DFT results

HSE06+D3(BJ) gives ZrHfBr₅Cl (Cm, monoclinic) a ΔE_mix vs. Amm2 Zr₂Br₅Cl and Amm2 Hf₂Br₅Cl of -5.252 meV per atom.
DFT-PBEsol gives K₄Br₂IClF₄ (Amm2, orthorhombic) an ε_s of 8.4.
DFT-HSE06 predicts that InHf₂N (P6₃/mmc, hexagonal) (+3% biaxial strain in the (11-20) plane) has a softest optical mode frequency at q = 0 (negative if unstable) of 45.83 cm-1.
WC gives Zr2AlO (P63/mmc) a DOS within ~0.2 eV of E_F of 0.652 states/eV per atom.
DFT-PBEsol gives HfLu₂MgO₆ (R3̄, rhombohedral) (remark: doubtful: two programs disagree under PBEsol) a computed band gap of 4.31 eV.
DFT-r2SCAN predicts that Ag₂ScYSr₂Se₆ (Cm, monoclinic) (remark: doubtful) has a mean high-frequency relative permittivity of 7.173 and a static refractive index n(0) averaged over directions of 2.678.
MACE-MPA-0 (machine-learned potential) gives ditantalum silicide (Ta₂Si) (I4/mcm, tetragonal) (remark: without LO-TO splitting) a highest-frequency Γ mode without LO–TO splitting of 377 cm-1.
WC predicts that L12 MnPt3 (Pm-3m) (+1.6% biaxial strain in the (110) plane) has a total magnetic moment per atom of 1.07 Bohr magnetons per atom. Measurements on MnPt3 (Pm-3m) find a net moment of 1.01 μB/atom (give or take 0.08, on a bulk sample).
PET-OMAD-S (machine-learned potential) predicts that GaScN₂ (R3̄m, rhombohedral) has an atomic volume of 10.3 Å^3/atom.
DFT-r2SCAN gives Zn₂BeMgS₄ (P3m1, trigonal) an effective mass of electrons of 0.25 m_0.
DFT-HSE06 predicts that MoWSi₂C₄ (P3m1, trigonal) has a ΔE_f of 0.23 eV atom⁻¹.
PET-OMat-S (machine-learned potential) predicts that C₂Si₃ (C2/m, monoclinic) has an atomic volume of 12.3 Å^3/atom.
r²SCAN+SOC predicts that V3Zn6Al2Ga (C2/m) (-1.5% biaxial strain in the (001) plane) has an atomic volume of 13.4 Å^3/atom.
DFT-HSE06 gives CuRu₇ (Fm3̄m, cubic) (remark: doubtful) a DOS within ~0.2 eV of E_F of 1.080 states/eV per atom.
DFT-PBEsol predicts that SnHgCuLiS₄ (I4̄, tetragonal) has a m_h* (harmonic average over directions) of 0.273 m_0, a modulus of rigidity (Hill average) of 19.89 GPa, a Young's modulus (Voigt–Reuss–Hill average) of 53.09 GPa, a C11 of 71.36 GPa and a C12 of 47.05 GPa.
r²SCAN-L predicts that LaSb₂O₄I (P4/mmm, tetragonal) has a computed direct gap E_g,dir of 1.226 eV.
DFT-HSE06 gives Ti2W7 (P-3m1) (remark: doubtful: it includes the strain energy of another functional's geometry) a ΔE_f of -0.05 eV atom⁻¹.
DFT-PBEsol predicts that trimanganese silicide (Mn₃Si) (Pm3̄m, cubic) has a softest optical mode frequency at q = 0 (negative if unstable) of 232.4 cm-1.
BEEF-vdW gives rhombohedral nickel carbide (+1% uniaxial strain along [11-20]) an atomic volume of 10.1 Å^3/atom.
rMS-RPBEl gives TaWSe3Te (P3m1) (+4.5% shear strain between [0001] and [1-100]) a DOS within ~0.2 eV of E_F of 0.547 states/eV per atom.
DFT-HSE06 predicts that ScCsC₂S₆ (R3̄, rhombohedral) (on the lattice of CsAlC2S6) has a computed direct gap E_g,dir of 2.165 eV.
DFT-r2SCAN predicts that D0a Ni₃Nb (-1% uniaxial strain along [010]) has a maximum first-shell bond length around nickel of 2.692 Å and an average lateral strain of 0.284 %.
HSE06+D3(BJ) gives Ca₂AsPS₆ (R3, rhombohedral) (remark: without LO-TO splitting) a highest-frequency Γ mode without LO–TO splitting of 594 cm-1.
DFT-HSE06 gives Rh3Pd2PtO6 (C2/m) a DOS within ~0.4 eV of E_F of 0.082 states/eV per atom, a largest normal-mode wavenumber at the simulation cell's Brillouin-zone center of 722.2 cm-1 and a ΔE_mix vs. R3̄m RhPdO₂ and R3̄m RhPtO₂ of 4.060 meV per atom.
PET-MAD-S 1.6+D3(BJ) (machine-learned potential) gives Hg₃ZnCa₄As₄ (P1, triclinic) a modulus of rigidity (Hill average) of 22.44 GPa, a Young's modulus (Voigt–Reuss–Hill average) of 58.55 GPa, a largest normal-mode wavenumber at the simulation cell's Brillouin-zone center of 219.2 cm-1, a ΔE_mix vs. C2/m CaZnAs and C2/m CaHgAs of -13.54 meV per atom, a ν_VRH of 0.305 and a speed of sound (longitudinal, polycrystalline) of 3.529 km/s.
DFT-PBEsol predicts that Li2AgAsS4 (I-42m) (+4.5% biaxial strain in the (100) plane, other dimensions held) has a softest optical mode frequency at q = 0 (negative if unstable) of 55.51 cm-1, a mean high-frequency relative permittivity of 6.156 and a static refractive index n(0) averaged over directions of 2.481.
r²SCAN+rVV10 gives WMo2Se2Te4 (P3m1) (-1% biaxial strain in the (0001) plane) a strain perpendicular to the (0001) plane of 0.432 %.
DFT-HSE06 predicts that Ga₂ZnMgBa (I4̄m2, tetragonal) has a computed band gap of 0.00 eV.
PET-MAD-S 1.6 (machine-learned potential) gives Zn₂CdS₃ (I4̄m2, tetragonal) (+3% biaxial strain in the (001) plane) an E_strain of 7.963 meV per atom and an avg. in-plane stress (+ = tension) of 1.927 GPa.
HSE06+D3(BJ) predicts that TiMoS3Se (P3m1) has a DOS within ~0.2 eV of E_F of 0.180 states/eV per atom.
DFT-HSE06 gives AlCu₂ (I4/mmm, tetragonal) a softest optical mode frequency at q = 0 (negative if unstable) of 185.8 cm-1.
PBE0+SOC gives Mg2Zn2S3Te (Amm2) (-3.6% uniaxial strain along [010]) an atomic volume of 23.2 Å^3/atom.